| compound | space group | system | observed | theory | remark | result |
|---|---|---|---|---|---|---|
| lead tin mercury sulfide Pb$_2$Sn$_2$HgS$_5$ | Cm, #8 | - | - | r²SCAN | - | enthalpy of formation -0.5 eV/atom |
| scandium yttrium oxide Sc$_3$YO$_6$ | R-3, #148 | - | - | r²SCAN+D3(BJ) | - | lowest zone-center optical phonon frequency (negative if imaginary) 95.41 cm-1; relative permittivity ε$_r$ (electronic contribution, averaged over directions) 4.183; long-wavelength index of refraction (isotropic average) 2.045; double refraction (n$_e$ − n$_o$) 0.018 |
| intermetallic ScNb$_2$Mn$_3$ | P4/mmm, #123 | - | - | HSE | - | calculated band gap E$_g$ 0.0 eV |
| ordered Cd$_{0.4}$Zn$_{0.6}$O | R3m, #160 | - | - | GGA-PBEsol | - | enthalpy of formation -1.2 eV/atom |
| In5Ga2P3Sb4 | R3m | - | - | PET-MAD-S 1.6 (machine-learned potential) | - | average volume per atom 29 A^3/atom |
| tantalum titanium carbide Ta$_5$Ti$_3$C$_4$ | Cm, #8 | - | - | GAM | - | enthalpy of formation -0.3 eV/atom |
| intermetallic Mg$_5$Cu | P-62m, #189 | - | - | r²SCAN | - | average volume per atom 20 A^3/atom |
| BaAg2Si2 | I4/mmm | +2% biaxial strain in the (110) plane, other dimensions held | - | PET-OMat-S (machine-learned potential) | - | lowest zone-center optical phonon frequency (negative if imaginary) 62.41 cm-1 |
| anti-NiAs-type niobium(III) nitride | - | at 10 GPa | NbN (hexagonal epsilon, P63/mmc) at ambient pressure: shear modulus = 201 GPa (ceramic, 300 K, ultrasonic measurements); NbN (ε, hexagonal, P63/mmc) at ambient pressure: Young's modulus = 480 GPa | r²SCAN | - | near-Fermi-level density of states (DOS, window half-width ≈ 0.2 eV) 0.173 states/eV per atom; ⟨v$_F$⟩ 4.794 10⁵ m/s; Hill-averaged shear modulus G$_H$ 230.7 GPa; polycrystalline Young's modulus (Hill) 574.6 GPa; elastic stiffness coefficient c$_{11}$ 677.2 GPa; elastic stiffness coefficient c$_{12}$ 256.5 GPa |
| ordered In$_{0.5}$Al$_{0.5}$Sb$_{0.25}$As$_{0.75}$ | P-4m2, #115 | +1.5% uniaxial strain along [001], other dimensions held | - | HSE | - | calculated band gap E$_g$ 0.9 eV |
| ordered MoS$_{0.5}$Se$_{0.5}$Te | R3m, #160 | -1.2% biaxial strain in the (0001) plane | - | r²SCAN+rVV10 | - | strain energy E$_s$ 3.962 meV/atom; average in-plane stress (tensile positive) -2.440 GPa |
| Au2InSn2Sb | P-4m2 | - | - | r²SCAN+SOC | - | near-Fermi-level density of states (DOS, window half-width ≈ 0.2 eV) 0.397 states/eV per atom |
| LuOF | P21/c | - | - | HSE06+BSE | - | RI at 589 nm (incl. excitons) 1.811 |
| Sr2GaNbO6 | I4/m | - | - | HSE06+BSE | - | lowest direct exciton binding energy 0.857 eV; RI at 589 nm (incl. excitons) 2.200 |
| Ag3AlIn2Te6 | C2 | - | - | SevenNet-0 (machine-learned potential) | - | Hill-averaged shear modulus G$_H$ 10.54 GPa; polycrystalline Young's modulus (Hill) 28.84 GPa; ν$_H$ 0.368; longitudinal sound speed in the polycrystalline material 3.036 km/s; speed of sound (shear waves, polycrystal) 1.387 km/s; elastic Debye temperature θ$_D$ 143.7 K |
| Mo$_3$SnS$_6$Se$_2$ | P3m1, #156 | - | - | LDA | doubtful: it includes the strain energy of another functional's geometry | enthalpy of formation -0.7 eV/atom |
| thallium titanium oxide Tl$_2$Ti$_2$O$_7$ | C2/m, #12 | - | - | SevenNet-0 (machine-learned potential) | - | average volume per atom 15 A^3/atom |
| Y$_2$CuZnAs$_2$O$_2$ | P-4m2, #115 | +1.6% biaxial strain in the (110) plane | - | r²SCAN | - | average volume per atom 17 A^3/atom |
| wolframite-type MgMoO4 | P2/c | at 4 GPa | MgMoO4 (C2/m) at ambient pressure: volume = 13.23 Å³/atom (293 K, diffraction) | GGA-PBEsol | - | average volume per atom 11 A^3/atom |
| lanthanum platinum telluride La$_2$PtTe | R-3m, #166 | - | - | BEEF-vdW | without LO-TO splitting | highest optical phonon frequency at Γ 133 cm-1 |
| aluminum(III) oxide | C2/m, #12 | - | Al2O3 (corundum, R-3c): highest zone-centre phonon = 751 cm⁻¹ (ceramic, Raman backscattering) | GGA-PBEsol | without LO-TO splitting | highest optical phonon frequency at Γ 854 cm-1 |
| intermetallic Y$_2$PtCd | Fm-3m, #225 | - | - | GGA-PBEsol | - | elastic stiffness coefficient c$_{44}$ 31.33 GPa; ν$_H$ 0.354; longitudinal sound speed in the polycrystalline material 3.823 km/s; speed of sound (shear waves, polycrystal) 1.819 km/s; elastic Debye temperature θ$_D$ 216.1 K |
| rubidium gold iodide Rb$_2$AuI | R3m, #160 | - | - | GGA-PBEsol | - | Hill-averaged shear modulus G$_H$ 4.80 GPa; polycrystalline Young's modulus (Hill) 12.57 GPa; elastic stiffness coefficient c$_{11}$ 14.90 GPa; elastic stiffness coefficient c$_{12}$ 8.42 GPa; elastic stiffness coefficient c$_{13}$ 8.46 GPa |
| ordered ZnSe$_{0.5}$Te$_{0.5}$ | P3m1, #156 | - | - | Stillinger-Weber (force field) | without LO-TO splitting | highest optical phonon frequency at Γ 319 cm-1 |